| crystal | symmetry | system | theory | remark | result | measured |
|---|---|---|---|---|---|---|
| Co3NiSiGe(100) | No. 31 | 3.7 Å slab | DFT (r2SCAN) | - | surface energy σ 1.72 J/m² | - |
| AgAl | P3m1 | Zn substituting for Al (site 1 of 3), 8.33% Zn | DFT-PBEsol | - | near-Fermi-level density of states (DOS, window half-width ≈ 0.4 eV) 0.308 states/eV per atom | - |
| Mg3Sc3Pd2Au | - | film with its surfaces parallel to the (10-10) planes, ca. 12 Å thick, in the ordered crystal's own setting, outermost Mg sites occupied by In | DFT (r2SCAN) | - | WF 3.75 eV | - |
| zinc-blende InSb | F-43m | - | DFT-PBEsol | - | incompressibility 43 GPa | bulk modulus 46.6 GPa (300 K, from measured elastic constants) |
| ScSeS(100) | No. 2 | 14.9 Å slab | hybrid DFT (HSE06) | - | calculated Eg 1.60 eV | - |
| Pt3S2Se2Te2 | No. 12 | neutral Pt self-interstitial, 27-site supercell | optB88-vdW | - | near-Fermi-level density of states (DOS, window half-width ≈ 0.4 eV) 0.296 states/eV per atom | - |
| Ni2AuSn4(11-20) | No. 166 | 4.2 Å slab | DFT-PBEsol | - | WF 4.52 eV | - |
| Fe3Ge | Pm-3m | Bi substituting for Fe, 8.33% Bi | HSEsol | - | near-Fermi-level density of states (DOS, window half-width ≈ 0.4 eV) 0.285 states/eV per atom; spin polarisation near the Fermi level -20.79 %; total spin moment ms of the cell 32.64 μB; largest single-site spin moment (m_max) 3.114 μB | - |
| MnPd5Bi | P4/mmm | neutral Mn vacancy, 28-atom cell | DFT (r2SCAN) | - | near-Fermi-level density of states (DOS, window half-width ≈ 0.4 eV) 0.556 states/eV per atom; spin polarisation near the Fermi level 5.47 %; total spin moment ms of the cell 13.85 μB; largest single-site spin moment (m_max) 4.160 μB | - |
| 2H-CuAlO2 | No. 194 | As on the Al site, 1/8 substitution | DFT (r2SCAN) | - | ΔE_sub 7.95 eV | - |
| MgZrRh | Pnma | Cu substituting for Rh, 1 in 8 | HISS | - | near-Fermi-level density of states (DOS, window half-width ≈ 0.4 eV) 0.460 states/eV per atom | - |
| TiNb2Mo4Al | No. 166 | - | DFT (r2SCAN) | - | near-Fermi-level density of states (DOS, window half-width ≈ 0.4 eV) 0.930 states/eV per atom | - |
| InAu2Sb | P4/mmm | - | DFT-PBEsol | - | near-Fermi-level density of states (DOS, window half-width ≈ 0.2 eV) 0.394 states/eV per atom; average electron speed at the Fermi level 10.64 10⁵ m/s | - |
| Ga2Al2NP3 | No. 156 | neutral P-on-Ga antisite (next to 1 N), 32-atom supercell, referenced to the pure elements | rSCAN | doubtful: it includes the strain energy of another functional's geometry | formation enthalpy 2.40 eV | - |
| MgGa2(0001) | No. 194 | 3.4 Å slab | DFT (r2SCAN) | - | nearest-neighbor distance averaged over all atoms 2.621 Å; slab thickness between the outermost nuclei 2.540 Å; separation of the closest pair of atoms 2.540 Å | - |
| WAl12 | No. 204 | Rh on the W site, 1/4 substitution | r²SCAN+SOC | doubtful | near-Fermi-level density of states (DOS, window half-width ≈ 0.4 eV) 0.277 states/eV per atom | - |
| RuPt14Pd | No. 123 | neutral Pt vacancy (site 1 of 5), 32-atom supercell, referenced to the pure elements | DFT-PBEsol | - | formation enthalpy 0.71 eV | - |
| Fe11Si(010) | No. 65 | 17.7 Å slab | hybrid DFT (HSE06) | - | magnetic moment per atom 2.47 μB/atom | - |
| InGa5AlSb7 | No. 8 | neutral Ga vacancy (site 5 of 5), 42-site supercell | DFT-PBEsol | - | average outward displacement of the defect's nearest neighbors -0.334 Å; maximum atomic displacement in the host lattice 0.389 Å | - |
| Ca4Au5In(110) | No. 123 | 7.6 Å slab | hybrid DFT (HSE06) | doubtful: it includes the strain energy of another functional's geometry | surface energy σ 0.57 J/m² | - |
| Ba4Au3Al | Pmm2 | - | hybrid DFT (HSE06) | - | near-Fermi-level density of states (DOS, window half-width ≈ 0.4 eV) 0.636 states/eV per atom | - |
| SrCu | - | film with its surfaces parallel to the (11-20) planes, ca. 8 Å thick, outermost copper exchanged for lithium | hybrid DFT (HSE06) | - | calculated Eg 0.00 eV | - |
| MnFe15 | No. 221 | neutral Fe vacancy (site 1 of 4), 32-site supercell | PBEsol+DMFT | - | largest screened d-shell local moment in the paramagnetic phase 3.027 μB; maximum equal-time d-shell moment 3.349 μB | - |
| Mn2Ag2AsS6(110) | No. 12 | 10.1 Å slab | DFT (r2SCAN) | not the ground state | magnetic moment per atom 0.63 μB/atom | - |
| Zr5Ga4 | No. 193 | Ta on the Zr site (14-fold site), 1/20 substitution | hybrid DFT (HSE06) | - | near-Fermi-level density of states (DOS, window half-width ≈ 0.4 eV) 0.676 states/eV per atom | - |
| NbW6Mo5(001) | No. 71 | 6.7 Å slab | hybrid DFT (HSE06) | - | near-Fermi-level density of states (DOS, window half-width ≈ 0.2 eV) 0.718 states/eV per atom | - |
| HfIrCoAl | No. 216 | - | HISS | - | near-Fermi-level density of states (DOS, window half-width ≈ 0.2 eV) 0.185 states/eV per atom; spin polarisation near the Fermi level 100 %; largest single-site spin moment (m_max) 1.611 μB | - |
| CuInGa3 | No. 11 | - | HSEsol | - | near-Fermi-level density of states (DOS, window half-width ≈ 0.2 eV) 0.275 states/eV per atom | - |
| Ag2ZnIn | I4/mmm | - | DFT-PBEsol | - | incompressibility 94 GPa | - |
| MgIn2Se4 | I-4 | I substituting for Se, 1 in 20 | DFT (LDA) | - | ΔE_sub 0.61 eV | - |
| In2AlSb3(010) | No. 59 | 11.7 Å slab | r²SCAN-L | doubtful: it includes the strain energy of another functional's geometry | surface energy σ 0.34 J/m² | - |
| TiAl3-type TaNi3 | - | - | SevenNet-l3i5 (machine-learned potential) | - | formation enthalpy -0.38 eV per atom | - |